{"compound": "ZrIrSn", "space_group": "P-62c", "method": "DFT (PBE)", "ΔEf [eV per atom]": -0.75}
{"compound": "tetragonal LaCuOS (lanthanum copper oxysulfide)", "space_group": "P4/nmm, no. 129", "method": "BEEF-vdW", "average volume per atom [Å³ per atom]": 17.4, "expt.": "volume = 17.00 Å³/atom (diffraction)"}
{"compound": "Heusler MnRu2Si", "space_group": "Fm-3m, no. 225", "method": "BEEF-vdW", "ΔEf [eV per atom]": -0.49}
{"compound": "ferroelectric LiTaO3", "space_group": "R3c", "method": "DFT (PBE)", "vL [km s⁻¹]": 5.63, "transverse sound speed cT [km s⁻¹]": 3.36, "Debye temperature [K]": 500, "expt.": "longitudinal speed of sound = 6.19 km/s, transverse speed of sound = 3.6 km/s, Debye temperature = 452 K (single crystal, diffraction)"}
{"compound": "hafnium tin carbide MAX phase", "method": "DFT (r2SCAN)", "bulk modulus K [GPa]": 151, "expt.": "bulk modulus = 169 GPa (211 MAX phase, hexagonal, powder, 300 K, high-pressure energy-dispersive XRD in DAC)"}
{"compound": "zinc blende ZnSe", "space_group": "F-43m, no. 216", "method": "revPBE", "ΔEf [eV per atom]": -0.69, "expt.": "formation enthalpy = -163.2 kJ/mol (zincblende, 300 K)"}
{"compound": "MAX-phase CGeV2", "method": "optB88-vdW", "remark": "the same as without the splitting, since it is a metal in optB88-vdW", "ω_max(Γ) with LO-TO splitting [cm-1]": 664}
{"compound": "wolframite-type zinc tungstate", "method": "B3LYP", "modulus of elasticity in shear (isotropic) [GPa]": 35.5, "tensile modulus (isotropic) [GPa]": 97.6, "orientation-averaged Poisson's ratio": 0.374, "elastic stiffness constant C11 [GPa]": 220, "elastic stiffness constant C12 [GPa]": 76.2, "elastic stiffness constant C13 [GPa]": 112}
{"compound": "otavite (CdCO3)", "space_group": "R-3c", "method": "rev-vdW-DF2", "modulus of elasticity in shear (isotropic) [GPa]": 34.3, "tensile modulus (isotropic) [GPa]": 92.3, "orientation-averaged Poisson's ratio": 0.345, "elastic stiffness constant C11 [GPa]": 182, "elastic stiffness constant C12 [GPa]": 94.0, "elastic stiffness constant C13 [GPa]": 75.0}
{"compound": "calcite (calcium carbonate)", "method": "RPBE, Reuss's bound, as under hydrostatic pressure", "bulk modulus K [GPa]": 62, "expt.": "bulk modulus = 73 GPa (calcite, 298 K, adiabatic, polycrystalline average)"}
{"compound": "bromellite (beryllia)", "method": "vdW-DF3-opt2", "average volume per atom [Å³ per atom]": 6.9, "expt.": "volume = 6.90 Å³/atom (diffraction)"}
{"compound": "orthorhombic germanium monosulfide", "space_group": "Pnma, no. 62", "method": "RPBE", "remark": "it relaxed far from the starting structure", "a [Å]": 15.118, "unit cell dimension b [Å]": 3.615, "lattice parameter c [Å]": 4.942, "expt.": "a = 10.481, b = 3.646, c = 4.299 Å (diffraction, on the paper's own axes)"}
{"compound": "monoclinic B11Li6O22Rb5", "space_group": "C2, no. 5", "method": "r²SCAN+rVV10", "a [Å]": 11.535, "unit cell dimension b [Å]": 7.093, "lattice parameter c [Å]": 13.607, "lattice angle β [°]": 106.34}
{"compound": "YBCO (Ba2YCu3O7)", "method": "BEEF-vdW", "spin contribution to the Cu magnetic moment [Bohr magnetons]": 0.00}
{"compound": "SbTeI", "space_group": "C2/m", "system": "on the r2SCAN+rVV10 structure", "method": "r²SCAN+rVV10 with independent particles and HSE06's gap, where absorption reaches 1 per μm", "remark": "by direct transitions alone, 0.47 eV above the indirect gap", "computed optical gap E_opt [eV]": 1.67, "expt.": "SbTeI (phase not stated): optical gap = 1.28 eV (in the basal plane, E perpendicular to c)"}
{"compound": "LiI", "space_group": "Fm-3m", "method": "RPBE", "bulk modulus K [GPa]": 17, "expt.": "bulk modulus = 19.2 GPa (rocksalt, 298 K, room-temperature data)"}
{"compound": "RhSn2", "space_group": "I4/mcm", "method": "HSE06+D3", "average volume per atom [Å³ per atom]": 18.5, "expt.": "volume = 19.25 Å³/atom (diffraction)"}
{"compound": "tetragonal K2Se6Sn2Zn", "space_group": "P4/ncc, no. 130", "method": "r²SCAN+rVV10", "a [Å]": 8.144, "lattice parameter c [Å]": 19.582, "expt.": "a = 8.151, c = 19.57 Å (293 K, diffraction)"}
{"compound": "orthorhombic BrCuSe3", "space_group": "Pmna, no. 53", "method": "OFR2", "bulk modulus K [GPa]": 22}
{"compound": "monoclinic AlI3 (aluminum triiodide)", "space_group": "P21/c, no. 14", "method": "r²SCANh", "computed Eg [eV]": 4.26}
{"compound": "triclinic In2O16Rb2Te6", "space_group": "P-1, no. 2", "method": "BEEF-vdW", "ΔEf [eV per atom]": -1.29}
{"compound": "tetragonal ZrSiO4 (zirconium orthosilicate)", "space_group": "I41/amd, no. 141", "system": "using the r²SCAN-relaxed structure", "method": "QSGW", "computed Eg (direct) [eV]": 9.02}
{"compound": "filled skutterudite CeOs4P12", "method": "DFT-LDA", "a [Å]": 8.009, "expt.": "a = 8.075 Å (skutterudite)"}
{"compound": "iseite (Mn2Mo3O8)", "method": "MS2", "a [Å]": 5.776, "lattice parameter c [Å]": 10.218, "expt.": "a = 5.799, c = 10.268 Å (diffraction)"}
{"compound": "MnNb2O6", "space_group": "Pbcn", "method": "DFT-LDA", "spin contribution to the Mn magnetic moment [Bohr magnetons]": 3.70}
{"compound": "Hg7InS6Cl5", "space_group": "P-1", "system": "on the r2SCAN+rVV10 structure", "method": "DD-RSH-CAM with spin-orbit coupling", "computed Eg [eV]": 3.09, "expt.": "Hg7InS6Cl5 (triclinic): band gap = 2.54 eV"}
{"compound": "orthorhombic BaO5Tm2Zn", "space_group": "Pnma, no. 62", "method": "RPBE", "remark": "4f levels left out", "computed Eg (direct) [eV]": 3.09}
{"compound": "orthorhombic silicon diselenide", "space_group": "Ibam, no. 72", "method": "B3LYP", "remark": "it relaxed far from the starting structure", "computed Eg (direct) [eV]": 4.25}
{"compound": "calcite-type ferric borate", "system": "DFT+U geometry obtained with the r2SCAN functional", "method": "B3LYP", "computed Eg (direct) [eV]": 3.57}
{"compound": "AgNbO3", "space_group": "Pbcm", "system": "on the r2SCAN structure", "method": "DD-r²SCANH with spin-orbit coupling", "computed Eg [eV]": 3.40, "expt.": "band gap = 2.8 eV (polycrystal, UV-vis absorption)"}
{"compound": "monoclinic GaBr3 (gallium(III) bromide)", "space_group": "P21/c, no. 14", "method": "revTPSS", "remark": "it relaxed far from the starting structure", "average volume per atom [Å³ per atom]": 53.3, "expt.": "volume = 32.76 Å³/atom (diffraction)"}
{"compound": "pyrope (Al2Mg3O12Si3)", "method": "rev-vdW-DF2", "modulus of elasticity in shear (isotropic) [GPa]": 87.2, "tensile modulus (isotropic) [GPa]": 222, "orientation-averaged Poisson's ratio": 0.274, "elastic stiffness constant C11 [GPa]": 282, "elastic stiffness constant C12 [GPa]": 104, "elastic stiffness constant C13 [GPa]": 104, "expt.": "shear modulus = 90 GPa (garnet, 298 K), Poisson's ratio = 0.28 (pyrope garnet), C11 = 296 GPa (pyrope, single crystal, 298 K, adiabatic), C12 = 111.1 GPa (single crystal, Brillouin spectroscopy)"}